* TiRh3 (space group Pm-3m), Sb substituting for Rh, 1 in 24: rev-vdW-DF2 (remark: doubtful: it includes the strain energy of another functional's geometry) ΔE_sub 0.2 eV
* Ca3Al3Si2NbO14 (space group P321), Hg substituting for Al, 1 in 6: LDA (remark: doubtful: it includes the strain energy of another functional's geometry) ΔE_sub 9.3 eV
* Fe2Co3Sb4 (space group Cm): SevenNet-l3i5 (machine-learned potential) formation enthalpy -0.1 eV atom⁻¹
* Sn4SSe7 (space group Cm): PET-OMat-S+D3(BJ) (machine-learned potential) bulk elastic modulus 36 GPa
* Zr6PS9Te2, sheet, close pair: HSE VBM depth below vacuum 6.2 eV
* TaPt2 (space group I4/mmm), (110) surface, 9.5 Å film: GGA-PBEsol surface energy σ 2.0 J/m2
* (010) β-UCdO4 surface, film thickness 3.5 Å: HSEsol electron affinity 3.9 eV
* L12 Pt3In, Ta_In, 1/8 substitution: r²SCAN cell length a 4.008 angstrom, average of the 12 shortest interatomic distances from the doping site 2.778 angstrom, ΔV/V (per-atom volumes) -0.495 %
* Y6C2PS3 (space group C2/m): GGA-PBEsol θD^el 477.6 K
* (10-10) FeCo5 surface (space group P-62m), film thickness 7.4 Å: HSE (remark: doubtful: the cells may be in different spin or electronic states, so their differences needn't come from the stated change) E_vac − EF 4.5 eV
* Ba3InO (space group R-3m), Pb_In, 1/7 substitution: r2SCAN+SOC electronic DOS in a window of about ±0.4 eV centered on the Fermi energy 0.689 states/eV per atom
* SrCa4Mg, (110) slab, ca. 8 Å thick, in the ordered crystal's own setting, outermost Ca sites occupied by Ba: GGA-PBEsol E_vac − EF 2.6 eV
* LaY2Pd9 (space group P4/mmm), neutral N interstitial, 24-atom cell, from the pure elements: r2SCAN+D3(BJ) energy of formation 1.6 eV
* cubic perovskite KUO3: PBEsol+U maximum local spin moment 0.864 μB [observed: ordered moment 0.2 μB (for U, low-temperature neutron powder diffraction)]
* ZrTi3Nb3, (001) slab, ca. 15 Å thick, in the ordered crystal's own setting, outermost Zr sites occupied by Hf: r²SCAN electronic DOS in a window of about ±0.2 eV centered on the Fermi energy 1.401 states/eV per atom
* (001) Ti4MoC4 surface (space group I4/m), film thickness 8.6 Å: HSE (remark: doubtful: it includes the strain energy of another functional's geometry) surface energy σ 1.8 J/m2